First-principles data

Calculations on monoclinic cobalt monogermanide with GGA-PBE yield a density of states within about 0.2 eV of the Fermi energy of 0.575 states/eV per atom.

Calculations on v_{Zr}[0] in ZrMoN2 (P-6m2) (vs. pure elements, 36 atoms/cell) with LDA (remark: doubtful: it includes the strain energy of another functional's geometry) yield an energy of formation of 2.10 eV.

Calculations on the (110) surface of β-Y2Si2O7 (C2/m) (16.1 Å film) with GGA-PBEsol yield a CBM depth below vacuum of 2.11 eV.

With PBE+D4, we obtain for S_{As} in indium monoarsenide (I-4m2) (12.5% S-doped, under -1% (001) epitaxial strain) a calculated energy gap between occupied and unoccupied states of 0.000 eV.

Calculations on a (110)-oriented ScInN2 surface (P4/mmm) (9.1 Å thin film) with r2SCAN+rVV10 yield a calculated minimum vertical band gap of 0.973 eV.

With r2SCAN+D4, we obtain for rubidium dihydrogen orthophosphate (P21/m) a formation energy from the elements of -1.97 eV per atom. Experimentally, RbH2PO4 (I-42d) has a formation enthalpy of -1562.9 kJ/mol, or -2.0248 eV/atom (298 K).

Calculations on Ga2PSb (P3m1) with GGA-PBE yield a volume per atom of 25.3 Å^3/atom.

Calculations on GaAl2 (I4/mmm) with LDA yield a density of states within about 0.2 eV of the Fermi energy of 0.422 states/eV per atom.

With GGA-PBEsol, we obtain for a (10-10)-oriented ZrTa2C3 surface (P-3m1) (5.5 Å thin film) an average nearest-neighbor distance of 2.040 Å, a separation of the film's two opposite outermost atomic planes of 4.309 Å and a minimum interatomic distance of 1.987 Å.

With GGA-PBE, we obtain for a (100)-oriented yttrium orthoniobate surface (P21) (10.2 Å thin film) (remark: doubtful: it includes the strain energy of another functional's geometry) a surface energy per unit area of 0.92 J/m^2.

With PBE+D3(BJ), we obtain for a (010)-oriented CdHg4Se4Te surface (Imm2) (9.0 Å thin film) an E_vac − E_VBM of 5.25 eV.

With GGA-PBE, we obtain for v_{Si}[0] (site 6 of 8) in GeSi15 (Amm2) (32-atom simulation cell, Si-rich chemical potentials) (remark: doubtful: it includes the strain energy of another functional's geometry) an energy of formation of 3.36 eV.

With PBEsol+D3, we obtain for Ga_{Al}[0] in GaAlN2 (R-3m) (32-site supercell) a calculated widest gap in the density of states around EF of 1.687 eV and a calculated energy gap between occupied and unoccupied states of 1.687 eV.

With LDA, we obtain for the (100) surface of ZrTiGe2Si2 (C2) (8.7 Å film) a density of states within about 0.2 eV of the Fermi energy of 0.501 states/eV per atom.

With MACE-MPA-0 (machine-learned potential), we obtain for BiSb3PO4Cl (Cm) a frequency of the highest optical mode at Γ in the computed cell of 527.1 1/cm.

Calculations on a (001)-oriented rocksalt lead monotelluride surface (16.4 Å thin film) with r²SCAN yield a calculated band-gap energy of 1.17 eV. In experiments on bulk PbTe (Fm-3m), the band gap is 0.29 eV (powder, diffuse reflectance).